DFT results

Calculations on orthorhombic HfTiGe2 (No. 59) with WC yield a calculated E_gap of 0.00 eV.
With PBE, we obtain for cubic CuCr2O4 a calculated E_gap of 0.00 eV.
Calculations on InAlO3 (R32) (-2.25% biaxial strain in the (11-20) plane) with PBEsol yield a calculated E_gap of 2.30 eV.
Calculations on tetragonal GeSi5N8 (No. 82) (+1.6% biaxial strain in the (001) plane) with PBEsol yield a calculated E_gap of 3.47 eV.
Calculations on tetragonal Hg2STe (No. 115) with LAK yield a calculated E_gap of 0.00 eV.
Calculations on pyrochlore Hg2Nb2O7 (+1% biaxial strain in the (001) plane, other dimensions held) with HSE06+D3(BJ)-ATM yield a calculated E_gap of 2.00 eV. In experiments on unstrained Hg2Nb2O7 (Fd-3m), the band gap is 1.8 eV.
Calculations on trigonal Sc2InN3 (No. 164) (on the lattice of Sc2GaN3) with PBEsol yield a calculated E_gap of 0.93 eV.
Calculations on In6P5As (P3m1) with HSE06@PBE yield a calculated E_gap of 0.80 eV.
With revPBE, we obtain for NbTi3O8 (C2/m) (-2.4% uniaxial strain along [100]) a calculated E_gap of 0.00 eV.
Calculations on tetragonal SiO2 (No. 141) with PBEsol+U yield a calculated E_gap of 6.10 eV. In the lab, SiO2 (phase not stated) shows a band gap of 9.0 eV (indirect).
Calculations on trigonal Cd2SSe (No. 156) with PBEsol yield a calculated E_gap of 0.57 eV.
With r2SCAN+D3(BJ), we obtain for trigonal SnO2 (No. 154) a calculated E_gap of 2.31 eV. Measurements on SnO2 (P42/mnm) find a band gap of 3.7 eV (n-type).
Calculations on trigonal Ga4Se3S (No. 156) with GW (G0W0 from PBE) yield a calculated E_gap of 1.85 eV.
With rev-vdW-DF2, we obtain for TiW2 (Fmmm) a calculated E_gap of 0.00 eV.
With HSE06@PBE, we obtain for orthorhombic ZrSi2O6 (No. 21) (on the lattice of GeSi2O6) a calculated E_gap of 6.23 eV.
With HSE06, we obtain for tetragonal Ga3Al2N5 (No. 119) a calculated E_gap of 3.90 eV. As measured, Al0.4Ga0.6N (alloy, wurtzite, P63mc) has a band gap of 4.22 eV (film, 295 K, optical transmission).
Calculations on Si4Ge3C (Pm) with PBE yield a calculated E_gap of 0.00 eV.
With LDA, we obtain for hexagonal GaN (No. 194) a calculated E_gap of 1.21 eV. Experimentally, GaN (hexagonal, P63mc) has a band gap of 3.44 eV (298 K).
Calculations on MgZn2O3 (P-3m1) (+3% biaxial strain in the (0001) plane) with GW (G0W0 from PBE) yield a calculated E_gap of 3.14 eV. Measurements on MgZn2O3 (alloy, P63mc) find a band gap of 3.99 eV (film, optical transmission).
With HSE06@PBE, we obtain for SnSi2O6 (C222) (+3% biaxial strain in the (100) plane, other dimensions held) a calculated E_gap of 4.61 eV.
Calculations on Ga2SbAs (P-4m2) (+2.25% shear strain between [100] and [001]) with HSE06@PBE yield a calculated E_gap of 0.79 eV. In the lab, unstrained GaAs0.5Sb0.5 (alloy, F-43m) shows a band gap of 0.81 eV.
Calculations on hexagonal CoSe (No. 194) (+1% uniaxial strain along [0001]) with LDA yield a calculated E_gap of 0.00 eV.
Calculations on CuIn2Al3O8 (Cm) with PBEsol yield a calculated E_gap of 0.00 eV.
With HSE06, we obtain for tetragonal SnF2 (No. 92) (-1.6% uniaxial strain along [100]) a calculated E_gap of 4.28 eV.
Calculations on cubic RbCl (No. 221) (+3% biaxial strain in the (111) plane, other dimensions held) with HSE06 yield a calculated E_gap of 5.82 eV. As measured, unstrained RbCl (rocksalt, Fm-3m) has a band gap of 8.2 eV (80 K, direct, Γ15(3/2)-Γ1 interband threshold, optical absorption).
With LAK, we obtain for Ga2CO (P3m1) (at 10 GPa) a calculated E_gap of 0.00 eV.
With GW (G0W0 from PBE), we obtain for rhombohedral GaAlO3 (No. 161) a calculated E_gap of 6.16 eV. Experiment gives GaAlO3 (alloy, R-3c) a band gap of 6.45 eV (film, XPS energy-loss onset).
Calculations on antiperovskite Fe3GaN with r²SCAN yield a calculated E_gap of 0.00 eV.
With r²SCAN, we obtain for a sheet of Hf3S5Te (+1.5% biaxial strain in its plane) a calculated E_gap of 1.41 eV.
With PBEsol, we obtain for tetragonal YSc3Ga3N7 (No. 107) (remark: doubtful: the gap is so narrow that the bands may be crossed or inverted) a calculated E_gap of 0.04 eV.
With vdW-DF2, we obtain for SnMoS4 (P-6m2) a calculated E_gap of 0.00 eV.
Calculations on cubic HfO2 with SCAN yield a calculated E_gap of 4.23 eV. As measured, HfO2 (phase not stated) has a band gap of 5.6 eV (approximate, gate dielectric).